{"formula": "GaRe3", "sg": "No. 63", "xc": "SCAN", "remark": "doubtful: it includes the strain energy of another functional's geometry", "formation enthalpy [eV atom⁻¹]": 0.1}
{"formula": "cobalt", "sg": "No. 225", "xc": "PBEsol", "theoretical density [g/cm³]": 9.447, "average distance from each atom to its closest neighbor [angstrom]": 2.447, "a-axis length [angstrom]": 3.460, "avg. NN distance at the Co site (12 neighbors) [angstrom]": 2.447, "expt.": "density 8.7 g/cm³ (α, fcc, high-temperature phase), a = 3.552 Å (fcc, 298 K, metastable phase)"}
{"formula": "Cs2NaBiF6", "sg": "Fm-3m", "xc": "LDA", "elastic modulus C44 [GPa]": 18.19, "Poisson's ratio (Hill)": 0.291, "longitudinal wave velocity of the polycrystalline aggregate [km s⁻¹]": 3.647, "transverse wave speed c_T in a polycrystalline solid [km s⁻¹]": 1.980, "Debye temperature (elastic) [K]": 252.0}
{"formula": "Mg4O8SnTi", "sg": "No. 216", "case": "[110], [001] shear strain component = +4.5%", "xc": "PBEsol", "E(ε) − E(0) [meV per atom]": 6.460, "shear stress τ [GPa]": 4.215}
{"formula": "titanium dioxide", "sg": "No. 154", "xc": "GLLB-SC", "remark": "doubtful", "hole conductivity effective mass (directional harmonic mean) [m₀]": 1.875, "expt.": "TiO2 (anatase, I41/amd): hole mass 0.8 m_e (298 K)"}
{"formula": "Al3AsSb2", "sg": "No. 119", "xc": "LDA", "hole conductivity effective mass (directional harmonic mean) [m₀]": 0.184, "shear modulus (VRH average) [GPa]": 32.36, "VRH Young's modulus [GPa]": 82.55, "elastic modulus C11 [GPa]": 111.1, "elastic modulus C12 [GPa]": 26.90}
{"formula": "HgMgSeTe", "sg": "No. 25", "xc": "HSE06", "calculated bandgap energy [eV]": 1.1}
{"formula": "Cu2In3", "sg": "No. 12", "case": "at p = 2.5 GPa", "xc": "r2SCAN", "cell volume per atom [A^3/atom]": 19}
{"formula": "NbO4V", "sg": "No. 65", "xc": "PBEsol", "cell volume per atom [A^3/atom]": 11}
{"formula": "CdHg3S3Se", "sg": "Amm2", "xc": "LDA", "remark": "without LO-TO splitting", "ω_max(Γ) [1/cm]": 288}
{"formula": "niobium nitride", "sg": "No. 225", "xc": "MACE-MPA-0 (machine-learned potential)", "cell volume per atom [A^3/atom]": 11, "expt.": "volume 10.50 Å³/atom (diffraction)"}
{"formula": "RuCo2Si6", "sg": "P-3m1", "xc": "PET-OMat-S (machine-learned potential)", "formation enthalpy [eV atom⁻¹]": -0.4}
{"formula": "Ge2P2Te", "case": "sheet, +1.2% biaxial strain in its plane", "xc": "PW91", "E(ε) − E(0) [meV per atom]": 3.311, "average in-plane stress (tensile positive) [N/m]": 1.832}
{"formula": "Nd3Ni2Sn7", "sg": "No. 65", "xc": "PBE", "cell volume per atom [A^3/atom]": 24}
{"formula": "GeC", "sg": "R-3m", "xc": "PBE", "wavenumber of the lowest-lying optical phonon at the Brillouin zone centre (negative if imaginary) [1/cm]": 136.7}
{"formula": "bismuth scandate", "sg": "No. 221", "xc": "PBE", "structural energy difference relative to the R3c form [meV per atom]": 326.0}
{"formula": "RbAgF3", "sg": "Pm-3m", "case": "-0.5% uniaxial strain along [111]", "xc": "WC", "D(E) averaged from about 0.2 eV below to about 0.2 eV above E_F [states/eV per atom]": 0.256}
{"formula": "HfO8TiZr2", "sg": "No. 111", "xc": "PBEsol", "calculated E_g (direct) [eV]": 3.454}
{"formula": "Ag2CO3", "sg": "P21/m", "xc": "r2SCAN", "wavenumber of the lowest-lying optical phonon at the Brillouin zone centre (negative if imaginary) [1/cm]": 16.80}
{"formula": "Hf2SeS", "sg": "Imm2", "xc": "LDA", "D(E) averaged from about 0.2 eV below to about 0.2 eV above E_F [states/eV per atom]": 0.073}
{"formula": "Ni3PtSiTi", "sg": "No. 156", "xc": "PBEsol", "cell volume per atom [A^3/atom]": 12}
{"formula": "CMo3N3Ti", "sg": "No. 156", "xc": "PBEsol", "cell volume per atom [A^3/atom]": 10}
{"formula": "AgAuGa4", "sg": "No. 31", "xc": "PW91", "D(E) averaged from about 0.4 eV below to about 0.4 eV above E_F [states/eV per atom]": 0.330}
{"formula": "C2HfN2Ti3", "sg": "No. 25", "xc": "PBEsol", "D(E) averaged from about 0.2 eV below to about 0.2 eV above E_F [states/eV per atom]": 0.273}